Computed values

When C$_5$NbTa$_2$V$_2$ (Immm) (+1.2% uniaxial strain along [010]) is calculated with MACE-MPA-0 (machine-learned potential), the volume is 10.5 Å³ per atom. We ran PBE on CuZr (Cm) and found that its volume is 17.6 Å³ per atom. We ran PBEsol+U on CdO$_8$W$_2$Zn (P2) and found that its volume is 11.7 Å³ per atom. When CuPt-ordered InGaAs2 (R3m) (-1.2% biaxial strain in the (0001) plane) is calculated with PBEsol, the volume is 25.0 Å³ per atom. When BiCl$_{12}$Cs$_4$Ta (R$\bar{3}$m) is calculated with MACE-MPA-0 (machine-learned potential) (remark: doubtful: it relaxed to a cell whose proportions differ from the given one's by over 8%), the volume is 40.8 Å³ per atom. When GeO$_4$Si (Cc) is calculated with r2SCAN, the volume is 14.7 Å³ per atom. We ran PET-OMAD-S (machine-learned potential) on NbW$_5$ (Cmmm) and found that its volume is 16.0 Å³ per atom. When hexagonal La2O3 (P-3m1) (-2% uniaxial strain along [0001]) is calculated with PBE, the volume is 16.4 Å³ per atom. In experiments on unstrained La2O3 (Ia-3), the volume is 18.62 Å³/atom (diffraction). We ran PBE on Be$_2$Ge (Fm$\bar{3}$m) (+1.5% biaxial strain in the (110) plane) and found that its volume is 13.4 Å³ per atom. When SrSnS3 (R3m) is calculated with PET-OMat-S (machine-learned potential), the volume is 24.5 Å³ per atom. We ran rev-vdW-DF2 on GeSSeSn (Pmc2$_1$) (-2% biaxial strain in the (001) plane) and found that its volume is 23.4 Å³ per atom. We ran r2SCAN on ScLuAl2O6 (P21/c) and found that its volume is 11.1 Å³ per atom. We ran BLYP on CuZn (Pmma) and found that its volume is 13.5 Å³ per atom. In the lab, CuZn (Pm-3m) shows a volume of 12.77 Å³/atom (diffraction). When Sn3P4 (P63/m) is calculated with r2SCAN, the volume is 29.5 Å³ per atom. We ran MACE-MPA-0 (machine-learned potential) on Cd$_2$O$_6$SnTi (R3) and found that its volume is 12.9 Å³ per atom. When Ba$_4$BiSb (I4mm) (-2.4% biaxial strain in the (001) plane) is calculated with PBE, the volume is 43.8 Å³ per atom.